DFT results

With PET-OMAD-S (machine-learned potential), we obtain for PdAuCu2Sn2 (I4mm, #107) an elastic constant C44 of 32.53 GPa.

Calculations on the (010) surface of Li2Au3Sn (C2/m, #12) (6.3 Å thick) with GGA-PBE yield a surface energy of 0.62 J/m2.

Calculations on the (11-20) surface of ordered Hf0.5Zr0.5N (P-6m2, #187) (4.7 Å thick) with PET-OMAD-S (machine-learned potential) yield a surface energy of 2.55 J/m2.

Calculations on a lead atom occupying a gallium lattice site (Pb_Ga) in ordered In0.5Ga0.5Se (R3m, #160) ((0001) biaxial strain ε_∥ = +2% (ordered-cell indexing), 14.3% Pb) with PBE+D3(BJ) yield a lattice constant a of 3.971 Å, a lattice constant c of 24.33 Å, a mean distance from the doped site to its 4 nearest neighbours of 2.872 Å and a change in volume per atom of 1.404 %.

Calculations on the (001) surface of rock-salt SnSe (Fm-3m) (11.9 Å film) with GGA-PBE yield a computed band gap of 0.53 eV. Experimentally, bulk SnSe (orthorhombic alpha-SnSe, Pnma) has a band gap of 0.96 eV (single crystal, 300 K).

With rev-vdW-DF2, we obtain for Sn4SSe2Te (Pm) a mean electron mass of 0.22 m_e.

Calculations on TaWO4 (Cmmm, #65) with LAK yield a density of states within about 0.4 eV of the Fermi level of 0.393 states/eV per atom.

Calculations on CuO (P42/mmc, #131) with DFT-LDA yield a density of states within about 0.4 eV of the Fermi level of 0.553 states/eV per atom.

With PBE+D3(BJ), we obtain for a sheet of Hf2ZrS6 (C2/m) (1 layer) (remark: doubtful) a mean electron mass of 0.45 m_e.

With GLLB-SC, we obtain for 3R-WS2 (R3m) a computed band gap of 1.55 eV. Experiment gives it an optical gap of 2.07 eV (3R).

Calculations on the (100) surface of anatase TiO2 (I41/amd) (7.6 Å film) with HSE yield an ionization energy of 8.24 eV. When TiO2 (anatase, I41/amd) is measured, the ionisation energy is 7.3 eV (valence band maximum relative to vacuum).

Calculations on a sheet of MoReS3Se (Pmn21) (2 layers) with PBE+D3(BJ) yield a density of states within about 0.2 eV of the Fermi level of 0.462 states/eV per atom.

Calculations on a neutral missing tellurium atom (V_Te) (site 1 of 4) in a sheet of Sb4AsTe4Br (20 atoms per supercell, pure elements as reference) with GGA-PBEsol yield a defect formation energy of 1.26 eV.

With r²SCAN, we obtain for a neutral Mn vacancy in HgMnO3 (Pm-3m) (40-atom cell) (remark: doubtful) a density of states within about 0.4 eV of the Fermi level of 0.382 states/eV per atom and a spin polarisation near the Fermi level of 27.98 %.

With PBE0@PBE, we obtain for the (010) surface of Cd2ZnSTe2 (Cm) (4.4 Å film) a computed band gap of 3.66 eV.

Calculations on monoclinic Ga2S3 with PET-MAD-S 1.6+D3(BJ) (machine-learned potential) yield an energy of formation of -0.90 eV/atom. Experiment gives Ga2S3 (Cc) a formation enthalpy of -122.8 kcal/mol (298 K).